DFT results

Q: What does HSE12s+SOC give for W2Ir3Ru3 in P-3m1 (using the Nb2Ir3Ru3 cell parameters)?
A: The D(E) averaged from about 0.4 eV below to about 0.4 eV above EF is 0.340 states/eV per atom.

Q: What does HSE give for Ca2AlNS2 in Cmc21 (remark: doubtful)?
A: The conduction-band effective mass is 0.72 m0.

Task: estimate the r2SCAN+D3(BJ) result for WV2S2Se4 in P3m1 (ferromagnetic configuration).
Answer: net spin moment 0.2 μB per atom

Q: What does LAK give for Ba2FeNbO6 in P4/mmm (input geometry with Cm symmetry) (remark: doubtful: it includes the strain energy of another functional's geometry)?
A: The ΔEf is -2.9 eV atom⁻¹.

Task: estimate the GGA-PBEsol result for LiS8 in Cm (at p = 4.5 GPa).
Answer: D(E) averaged from about 0.2 eV below to about 0.2 eV above EF 0.186 states/eV per atom

Task: estimate the rev-vdW-DF2 result for CuSiO3 in Pmma (-2.4% biaxial strain in the (001) plane) (remark: not the ground state).
Answer: highest spin magnetic moment among all atomic sites 0.630 μB, elastic strain energy 7.588 meV atom⁻¹ and average in-plane stress (tensile positive) -4.239 GPa

Task: estimate the PET-OMat-S (machine-learned potential) result for Ir7Fe2 in P-31m (remark: not the ground state).
Answer: ΔEf 0.0 eV atom⁻¹

Q: What does LAK give for Zr3NbCN3 in Amm2 (remark: doubtful: it includes the strain energy of another functional's geometry)?
A: The ΔEf is -1.5 eV atom⁻¹.

Task: estimate the PET-OMat-S (machine-learned potential) result for full-Heusler Co2FeSi.
Answer: mean atomic volume 11 A^3/atom

Task: estimate the r²SCAN result for Nb10Pb7 in P-31m ((0001) in-plane biaxial strain of -0.8%).
Answer: a-axis lattice constant 8.209 Å, c lattice constant 6.140 Å, calculated density 11.03 g/cc, average nearest-neighbor distance ⟨dNN⟩ 2.855 Å, shortest bond length from Pb to its first coordination sphere 2.846 Å and longest Pb bond length in the first coordination shell 3.784 Å

Q: What does HSE give for theta-Al2Cu in I4/mcm (-1.5% uniaxial strain along [100])?
A: The elastic strain energy is 1.661 meV atom⁻¹ and the uniaxial stress σ (positive in tension) is -2.369 GPa.

Task: estimate the PBEsol+SOC result for U2Fe3Al in P63/mmc (remark: doubtful).
Answer: D(E) averaged from about 0.4 eV below to about 0.4 eV above EF 1.611 states/eV per atom, highest spin magnetic moment among all atomic sites 0.929 μB and maximum magnitude of the site-projected orbital moment 0.288 μB

Q: What does PET-OMat-S (machine-learned potential) give for TiNb2Cd in P42/mmc?
A: The C44 is 8.37 GPa, the Poisson's ratio from the Hill-averaged bulk and shear moduli is 0.433, the longitudinal acoustic velocity (polycrystalline average) is 4.377 km s⁻¹, the speed of sound (shear waves, polycrystal) is 1.500 km s⁻¹ and the elastic-constant Debye temperature TD is 191.9 K.

Q: What does LDA give for C4H5N3O2 in P1 ([010] axis strained uniaxially by -1%) (remark: doubtful)?
A: The conduction-band effective mass is 2.72 m0.

Q: What does r²SCAN give for Co2Pd2Cu in I4mm?
A: The net spin moment is 0.8 μB per atom.

Q: What does rSCAN give for Ti4MoAl3 in P4/mmm (using the Ti4MoRu3 cell parameters)?
A: The D(E) averaged from about 0.2 eV below to about 0.2 eV above EF is 0.812 states/eV per atom.

Q: What does HLE16 give for beta-HgS in F-43m (+3.6% uniaxial strain along [110])?
A: The median energy of optical excitations is 3.747 eV.

Task: estimate the r²SCAN result for Co3AgCu4 in Pmm2 (on the lattice of Pt3AgCu4).
Answer: D(E) averaged from about 0.2 eV below to about 0.2 eV above EF 0.591 states/eV per atom, spin polarisation in the vicinity of the Fermi level -50.77 % and highest spin magnetic moment among all atomic sites 2.041 μB

Q: What does r²SCAN give for Mg2AlBiO6 in R3 ((0001) in-plane biaxial strain of -0.8%)?
A: The elastic strain energy is 1.754 meV atom⁻¹ and the average in-plane stress (tensile positive) is -3.024 GPa.

Q: What does PBEsol+SOC give for Na2Li2IrO4 in C2/m?
A: The net spin moment is 0.1 μB per atom.

Task: estimate the r²SCAN result for SrCo3V4O12 in Im-3 (using the CaCo3V4O12 cell parameters).
Answer: highest spin magnetic moment among all atomic sites 2.485 μB

Task: estimate the r²SCAN result for Zr4MoGa in P4/mcc.
Answer: ΔEf -0.2 eV atom⁻¹

Q: What does HSE give for Hf3TiRh4Ge4 in Pm?
A: The theoretical electronic band gap is 0.0 eV.

Task: estimate the r2SCAN+D3(BJ) result for RuO4 in C2/c ((001) in-plane biaxial strain of -2%).
Answer: mean atomic volume 14 A^3/atom

Task: estimate the rev-vdW-DF2 result for Ir8Ni3 in C2/m.
Answer: D(E) averaged from about 0.4 eV below to about 0.4 eV above EF 1.210 states/eV per atom

Task: estimate the GGA-PBEsol result for Fe4Pt6CoNi in P4/mmm (at p = 6 GPa).
Answer: volume change -2.130 %

Task: estimate the HSE06+D3 result for C6H4BrNO in P21/c (at 2 GPa).
Answer: theoretical minimum direct band gap 4.030 eV and direction-averaged hole mass mh (harmonic mean) 3.024 m0

Task: estimate the r²SCAN result for Ir5Ni2Si2Ge2 in P3m1 (on the lattice of Co5Ni2Si2Ge2).
Answer: average nearest-neighbor distance ⟨dNN⟩ 2.349 Å and mean first-shell distance at the Ir site 2.541 Å

Task: estimate the SevenNet-0 (machine-learned potential) result for U2Ni3Al in P63/mmc (+0.8% uniaxial strain along [11-20]).
Answer: elastic strain energy -7.135 meV atom⁻¹ and uniaxial stress σ (positive in tension) -4.325 GPa

Task: estimate the GGA-PBEsol result for kesterite Cu2ZnSnSe4 (shear strain of +1.5% between the [100] and [001] directions).
Answer: elastic strain energy 0.552 meV atom⁻¹ and shearing stress (τ) 0.525 GPa

Q: What does GGA-PBEsol give for ZrTaSi in P-62m?
A: The lowest zone-centre optic mode frequency (negative when imaginary) is -59.66 cm^-1.

As measured, unstrained HfO2 (P21/c) has a volume of 11.53 Å³/atom (diffraction).
Q: What does SevenNet-0 (machine-learned potential) give for cotunnite HfO2 in Pnma (-1.5% biaxial strain in the (001) plane)?
A: The mean atomic volume is 10 A^3/atom.